Simulation summary

K2H6SnO6 (space group R-3), neutral hydrogen vacancy defect (Vac_H), 60-atom host supercell | M06-SX | computed largest E_g near the Fermi energy: 4.084 eV | computed E_LUMO − E_HOMO: 4.084 eV | net spin magnetisation per cell: 1 Bohr magnetons | maximum site-projected spin moment: 0.767 Bohr magnetons
PtPdS4 (space group P2_1/c) | DFT-HSE06 | computed largest E_g near the Fermi energy: 1.323 eV | computed E_LUMO − E_HOMO: 1.323 eV
BaScCuSe3 (space group Cmcm), chlorine substitutional on selenium (Cl_Se) (4-fold site), 1/18 substitution | DFT-HSE06 | computed largest E_g near the Fermi energy: 1.567 eV | computed E_LUMO − E_HOMO: 0.000 eV
BaRh2F12 (space group P-1) | HSE06+D3(BJ) | computed largest E_g near the Fermi energy: 2.178 eV | computed E_LUMO − E_HOMO: 1.994 eV | maximum site-projected spin moment: 1.135 Bohr magnetons
Al2SnO5 (space group Cmcm) | DD-PBE0 | computed largest E_g near the Fermi energy: 6.539 eV | computed E_LUMO − E_HOMO: 6.539 eV
CdVO3 (space group Pnma), neutral oxygen vacancy defect (Va_O) (1-fold site), 40-atom host supercell | r2SCAN0 | computed largest E_g near the Fermi energy: 2.584 eV | computed E_LUMO − E_HOMO: 2.584 eV | net spin magnetisation per cell: 8 Bohr magnetons | maximum site-projected spin moment: 1.045 Bohr magnetons
AgC2N2H4S (space group P-1), neutral S vacancy, 60-atom cell | MGGAC | computed largest E_g near the Fermi energy: 3.738 eV | computed E_LUMO − E_HOMO: 3.738 eV
Ba2SiO2S2 (space group P2_1/m) | DFT-PBEsol | computed largest E_g near the Fermi energy: 3.058 eV | computed E_LUMO − E_HOMO: 3.058 eV
ZnIn2Se4 (space group P-42m), neutral zinc antisite on the indium site (Zn_In), 28-atom host supercell | DFT-HSE06 | computed largest E_g near the Fermi energy: 1.742 eV | computed E_LUMO − E_HOMO: 0.000 eV [measured: undoped ZnIn2Se4 (I-4): band gap = 1.82 eV]
Sc2GaAl3N6 (space group P4mm), titanium substitutional on scandium (Ti_Sc) (site 1 of 2), 1/8 substitution | DFT-HSE06 (remark: doubtful: the k-mesh, or the interpolation on it, may be too coarse) | computed largest E_g near the Fermi energy: 0.490 eV
HfSn4Se10 (space group P-3m1) | DD-r2SCANH | computed largest E_g near the Fermi energy: 1.377 eV | computed E_LUMO − E_HOMO: 1.377 eV
Pb3CdS2Se2 (space group R3m), phosphorus substitutional on sulfur (P_S) (next to 3 Cd and 3 Pb), 1/8 substitution | DFT-HSE06 | computed largest E_g near the Fermi energy: 0.905 eV | computed E_LUMO − E_HOMO: 0.000 eV
Pb3Zn2S5 (space group Cm) | DFT-PBEsol | computed largest E_g near the Fermi energy: 0.904 eV | computed E_LUMO − E_HOMO: 0.904 eV
Rb2Ag2ZrSe2Te2 (space group C2), neutral interstitial selenium (Se_i), 36-atom host supercell | DFT-HSE06 | computed largest E_g near the Fermi energy: 2.353 eV | computed E_LUMO − E_HOMO: 2.353 eV
K2TlInO4 (space group P2/m), tin substitutional on indium (Sn_In), 1/4 substitution | r2SCAN+rVV10 | computed largest E_g near the Fermi energy: 1.632 eV | computed E_LUMO − E_HOMO: 0.000 eV
CuGaCl2I2 (space group P1), bromine substitutional on chlorine (Br_Cl) (site 1 of 2), 1/12 substitution | DFT-HSE06 | computed largest E_g near the Fermi energy: 3.546 eV | computed E_LUMO − E_HOMO: 3.546 eV
RbK3Na2As2 (space group P3m1), neutral Na vacancy (site 2 of 2), 32-atom cell | DFT-HSE06 | computed largest E_g near the Fermi energy: 0.370 eV | computed E_LUMO − E_HOMO: 0.000 eV | net spin magnetisation per cell: 1 Bohr magnetons | maximum site-projected spin moment: 0.150 Bohr magnetons
MnBiS2Cl (space group Pnma) | DFT-HSE06 (remark: not the ground state) | computed largest E_g near the Fermi energy: 2.340 eV | computed E_LUMO − E_HOMO: 2.340 eV | maximum site-projected spin moment: 4.543 Bohr magnetons
Ag2Cr2O7 (space group C2/m), lead substitutional on silver (Pb_Ag), 1/6 substitution | DFT-PBEsol | computed largest E_g near the Fermi energy: 0.781 eV | computed E_LUMO − E_HOMO: 0.000 eV
CsNaCuP (space group P21/m) | r2SCANh | computed largest E_g near the Fermi energy: 1.302 eV | computed E_LUMO − E_HOMO: 1.302 eV
PbSn2Se2Te (space group P2_1), bismuth substitutional on tin (Bi_Sn), 1/8 substitution | DFT-HSE06 | computed largest E_g near the Fermi energy: 0.468 eV | computed E_LUMO − E_HOMO: 0.000 eV
Mg5P8 (space group C2/m) | HISS | computed largest E_g near the Fermi energy: 1.584 eV | computed E_LUMO − E_HOMO: 1.584 eV
CsNaC2 (space group Pbcm), neutral hydrogen at an interstitial site (H_i), 32-atom host supercell | DFT-HSE06 | computed largest E_g near the Fermi energy: 3.692 eV | computed E_LUMO − E_HOMO: 0.352 eV | net spin magnetisation per cell: 1 Bohr magnetons | maximum site-projected spin moment: 0.067 Bohr magnetons
Bi5SbS3Te6, neutral sulfur vacancy defect (Vac_S) (site 2 of 3) in a sheet, 30-atom host supercell | DFT-r2SCAN (remark: doubtful: the cells may differ in a second way, such as a distortion that only some of them made, so their differences needn't come from the stated change) | computed largest E_g near the Fermi energy: 0.977 eV | computed E_LUMO − E_HOMO: 0.977 eV